Computed values

body-centered cubic sodium, +1% biaxial strain parallel to (110) by GGA-PBEsol (remark: doubtful) => volume 36.6 A^3/atom [expt.: unstrained Na (Im-3m): volume = 37.98 Å³/atom (78 K, diffraction)]
fluorite cadmium fluoride (space group Fm-3m) by DFT-LDA => volume 12.3 A^3/atom [expt.: volume = 13.03 Å³/atom (diffraction)]
SrHgO2 (space group R-3m) by GGA-PBEsol => volume 19.9 A^3/atom [expt.: SrHgO2 (P3221): volume = 20.14 Å³/atom (diffraction)]
cubic aluminum antimonide, under 4 GPa by PET-OMat-S+D3(BJ) (machine-learned potential) => volume 27.3 A^3/atom [expt.: AlSb (F-43m) at ambient pressure: volume = 28.86 Å³/atom (diffraction)]
ScInGaN3 (space group P3m1) by GGA-PBE => volume 11.5 A^3/atom
cubic Sr4TeO3 (space group Pm-3m) by GGA-PBEsol => volume 23.2 A^3/atom
wurtzite boron phosphide by PBE+D3 => volume 11.9 A^3/atom [expt.: BP (F-43m): volume = 11.77 Å³/atom (diffraction)]
tetragonal B2NAs (space group P-4m2) by PET-OMat-S (machine-learned potential) => volume 9.7 A^3/atom
ZrSiC2 (space group P3m1) by GGA-PBEsol => volume 13.1 A^3/atom
Pt2CuAl (space group P4/mmm) by MACE-MPA-0 (machine-learned potential) => volume 14.1 A^3/atom
tetragonal diplatinum silicide (Pt2Si) (space group I4/mmm), +1.5% [100] uniaxial strain by GGA-PBE => volume 15.9 A^3/atom [expt.: unstrained Pt2Si (I4/mmm): volume = 15.49 Å³/atom (diffraction)]
zincblende aluminum phosphide, +2% [111] uniaxial strain by PET-OMAD-S (machine-learned potential) => volume 20.7 A^3/atom
zinc-blende ZnSe (space group F-43m) by DFT-LDA => volume 22.2 A^3/atom [expt.: volume = 22.76 Å³/atom (diffraction)]
antifluorite magnesium stannide by PET-OMat-S (machine-learned potential) => volume 26.3 A^3/atom [expt.: volume = 25.80 Å³/atom (diffraction)]
2H-aluminum nitride by DFT-LDA => volume 10.3 A^3/atom [expt.: volume = 10.43 Å³/atom (diffraction)]
tetragonal IrAg (space group P4/mmm) by DFT-LDA (remark: doubtful) => volume 15.0 A^3/atom